Computed values

1. rhombohedral lanthanum aluminate, at 1.5 GPa: PET-OMAD-S (machine-learned potential) average κ<sub>L</sub> at 300 K 6.362 W/m-K, phonon thermal conductivity perpendicular to the c-axis at 300 K 6.091 W/m-K, κ<sub>L</sub>,c(300 K) 6.904 W/m-K, mean κ<sub>lat</sub> of the monoisotopic crystal at T = 300 K 6.367 W/m-K; vs observed: LaAlO3 (R-3c) at ambient pressure: thermal conductivity = 9 W/(m K) (295 K), thermal conductivity = 0.32 W/(cm K) (single crystal, substrate at superconducting YBCO bolometer operating temperature), thermal conductivity = 11.5 W/(m K) (295 K, dc heated bar)
2. sphalerite (zinc sulfide), at 4.5 GPa: GGA-PBEsol average κ<sub>L</sub> at 300 K 45.32 W/m-K, mean κ<sub>lat</sub> of the monoisotopic crystal at T = 300 K 54.76 W/m-K; vs observed: ZnS (zincblende, F-43m) at ambient pressure: thermal conductivity = 0.264 W/(cm K) (273 K)
3. half-Heusler lithium zinc arsenide: PET-MAD-S 1.6+D3(BJ) (machine-learned potential) average κ<sub>L</sub> at 300 K 7.721 W/m-K, mean κ<sub>lat</sub> of the monoisotopic crystal at T = 300 K 7.938 W/m-K
4. zinc blende cadmium telluride (space group F-43m, no. 216), +0.5% biaxial strain in the (001) plane: PET-OMAD-S+D3(BJ) (machine-learned potential) average κ<sub>L</sub> at 300 K 6.056 W/m-K, phonon thermal conductivity perpendicular to the c-axis at 300 K 6.042 W/m-K, κ<sub>L</sub>,c(300 K) 6.083 W/m-K, mean κ<sub>lat</sub> of the monoisotopic crystal at T = 300 K 6.212 W/m-K; vs observed: unstrained CdTe (F-43m): thermal conductivity = 6.28 W/(m K), thermal conductivity = 5.714 W/(m K) (295 K, photopyroelectric), thermal conductivity = 6.2 W/(m K)
5. cubic cadmium sulfide (space group F-43m, no. 216): GGA-PBEsol average κ<sub>L</sub> at 300 K 15.82 W/m-K, mean κ<sub>lat</sub> of the monoisotopic crystal at T = 300 K 16.70 W/m-K; vs observed: CdS (P63mc): thermal conductivity = 0.2 W/(cm K) (300 K)
6. α-aluminum fluoride (space group R-3c, no. 167), -1.5% biaxial strain in the (0001) plane: PET-OMat-S (machine-learned potential) average κ<sub>L</sub> at 300 K 17.63 W/m-K, phonon thermal conductivity perpendicular to the c-axis at 300 K 15.70 W/m-K, κ<sub>L</sub>,c(300 K) 21.49 W/m-K, mean κ<sub>lat</sub> of the monoisotopic crystal at T = 300 K 17.63 W/m-K; vs observed: AlF3 (phase not stated): thermal conductivity = 0.31 W/(m K) (cross-plane, 0.194-0.544 um film on sapphire)
7. cubic gallium phosphide: PET-MAD-S 1.6 (machine-learned potential) average κ<sub>L</sub> at 300 K 95.47 W/m-K, mean κ<sub>lat</sub> of the monoisotopic crystal at T = 300 K 104.7 W/m-K; vs observed: thermal conductivity = 77 W/(m K) (300 K, handbook value)
8. cubic BAs (space group F-43m): GGA-PBEsol average κ<sub>L</sub> at 300 K 1182 W/m-K, mean κ<sub>lat</sub> of the monoisotopic crystal at T = 300 K 1355 W/m-K; vs observed: thermal conductivity = 1300 W/(m K) (zincblende, single crystal, 298 K, nearly defect-free)
9. stishovite (SiO2) (space group P42/mnm): PET-MAD-S 1.6 (machine-learned potential) average κ<sub>L</sub> at 300 K 74.54 W/m-K, phonon thermal conductivity perpendicular to the c-axis at 300 K 59.37 W/m-K, κ<sub>L</sub>,c(300 K) 104.9 W/m-K, mean κ<sub>lat</sub> of the monoisotopic crystal at T = 300 K 76.07 W/m-K; vs observed: thermal conductivity = 80 W/(m K) (single crystal, 295 K, time-domain thermoreflectance)
10. RbLuSe2 (space group R-3m): PET-OMAD-S (machine-learned potential) average κ<sub>L</sub> at 300 K 2.922 W/m-K, phonon thermal conductivity perpendicular to the c-axis at 300 K 3.232 W/m-K, κ<sub>L</sub>,c(300 K) 2.303 W/m-K, mean κ<sub>lat</sub> of the monoisotopic crystal at T = 300 K 2.953 W/m-K
11. zinc blende aluminum phosphide, +0.75% shear strain between [001] and [110]: PET-MAD-S 1.6+D3(BJ) (machine-learned potential) average κ<sub>L</sub> at 300 K 123.1 W/m-K, mean κ<sub>lat</sub> of the monoisotopic crystal at T = 300 K 123.1 W/m-K; vs observed: unstrained AlP (cubic, F-43m): thermal conductivity = 92 W/(m K)
12. zinc blende silicon carbide, +1.2% uniaxial strain along [110]: PET-MAD-S 1.6 (machine-learned potential) average κ<sub>L</sub> at 300 K 452.5 W/m-K, mean κ<sub>lat</sub> of the monoisotopic crystal at T = 300 K 513.7 W/m-K; vs observed: unstrained SiC (β, F-43m): thermal conductivity = 4.9 W/(cm K)
13. antifluorite sodium telluride: GGA-PBEsol (remark: doubtful) average κ<sub>L</sub> at 300 K 3.698 W/m-K, mean κ<sub>lat</sub> of the monoisotopic crystal at T = 300 K 3.734 W/m-K
14. CuAu-ordered GaAlAs<sub>2</sub>: PET-OMat-S (machine-learned potential) average κ<sub>L</sub> at 300 K 33.66 W/m-K, phonon thermal conductivity perpendicular to the c-axis at 300 K 34.62 W/m-K, κ<sub>L</sub>,c(300 K) 31.73 W/m-K, mean κ<sub>lat</sub> of the monoisotopic crystal at T = 300 K 34.16 W/m-K; vs observed: Al0.5Ga0.5As (alloy, F-43m): thermal conductivity = 11 W/(m K) (alloy)
15. PbSb2O6-type CaSb2O6 (space group P-31m): PET-OMAD-S (machine-learned potential) average κ<sub>L</sub> at 300 K 10.37 W/m-K, phonon thermal conductivity perpendicular to the c-axis at 300 K 13.26 W/m-K, κ<sub>L</sub>,c(300 K) 4.574 W/m-K, mean κ<sub>lat</sub> of the monoisotopic crystal at T = 300 K 10.47 W/m-K
16. half-Heusler TiPtSn (space group F-43m): PET-OMat-S (machine-learned potential) average κ<sub>L</sub> at 300 K 17.82 W/m-K, mean κ<sub>lat</sub> of the monoisotopic crystal at T = 300 K 18.35 W/m-K